{"compound": "monoclinic IrSbAs", "space_group": "P2_1/c", "method": "r2SCAN", "remark": "without LO-TO splitting", "highest-frequency Γ mode without LO–TO splitting [cm^-1]": 291}
{"compound": "orthorhombic aluminum orthotantalate", "space_group": "Pbcn", "method": "HSE06", "remark": "without LO-TO splitting", "highest-frequency Γ mode without LO–TO splitting [cm^-1]": 879}
{"compound": "monoclinic vanadia", "space_group": "C2/m", "method": "r²SCAN+rVV10", "remark": "without LO-TO splitting", "highest-frequency Γ mode without LO–TO splitting [cm^-1]": 1035, "observed": "V2O5 (Pmmn): highest zone-centre phonon 992 cm⁻¹ (Raman spectroscopy)"}
{"compound": "rhombohedral Cs2BiReO6", "space_group": "R3", "method": "r2SCAN", "remark": "without LO-TO splitting", "highest-frequency Γ mode without LO–TO splitting [cm^-1]": 886}
{"compound": "Rh2O3(II)-type aluminium oxide", "method": "PBEsol", "remark": "without LO-TO splitting", "highest-frequency Γ mode without LO–TO splitting [cm^-1]": 786, "observed": "Al2O3 (corundum, R-3c): highest zone-centre phonon 751 cm⁻¹ (ceramic, Raman backscattering)"}
{"compound": "orthorhombic cesium tetrafluoridobromate(III)", "space_group": "Immm", "method": "r2SCAN", "remark": "without LO-TO splitting", "highest-frequency Γ mode without LO–TO splitting [cm^-1]": 514}
{"compound": "trigonal BaMg2Sb2", "space_group": "P-3m1", "method": "r2SCAN", "remark": "without LO-TO splitting", "highest-frequency Γ mode without LO–TO splitting [cm^-1]": 244}
{"compound": "tetragonal Th(CN2)2", "space_group": "I4/mmm", "method": "r2SCAN", "remark": "without LO-TO splitting", "highest-frequency Γ mode without LO–TO splitting [cm^-1]": 2096}
{"compound": "Li4ScTeBr5", "space_group": "C2/m", "method": "r2SCAN", "remark": "without LO-TO splitting", "highest-frequency Γ mode without LO–TO splitting [cm^-1]": 306}
{"compound": "triclinic KUO2(BO3)", "space_group": "P1", "method": "r²SCAN+rVV10", "remark": "without LO-TO splitting", "highest-frequency Γ mode without LO–TO splitting [cm^-1]": 1350}
{"compound": "tetragonal Be2TiO4", "space_group": "I-42d", "method": "r2SCAN", "remark": "without LO-TO splitting", "highest-frequency Γ mode without LO–TO splitting [cm^-1]": 790}
{"compound": "cubic zinc fluorotitanate", "space_group": "Fm-3m", "method": "r2SCAN", "remark": "without LO-TO splitting", "highest-frequency Γ mode without LO–TO splitting [cm^-1]": 682}
{"compound": "K2Sn(BO3)2", "space_group": "R-3m", "method": "r²SCAN+rVV10", "remark": "without LO-TO splitting", "highest-frequency Γ mode without LO–TO splitting [cm^-1]": 1237}
{"compound": "monoclinic Tl2BiInS4", "space_group": "P2/m", "method": "r2SCAN", "remark": "without LO-TO splitting", "highest-frequency Γ mode without LO–TO splitting [cm^-1]": 266}
{"compound": "monoclinic Na2B2O3(OH)2", "space_group": "P2/c", "method": "HSE06", "remark": "without LO-TO splitting", "highest-frequency Γ mode without LO–TO splitting [cm^-1]": 3051}
{"compound": "caesium silver bismuth chloride double perovskite", "method": "r²SCAN+rVV10", "remark": "without LO-TO splitting", "highest-frequency Γ mode without LO–TO splitting [cm^-1]": 286, "observed": "highest zone-centre phonon 280 cm⁻¹ (single crystal, Raman spectroscopy at 532 nm)"}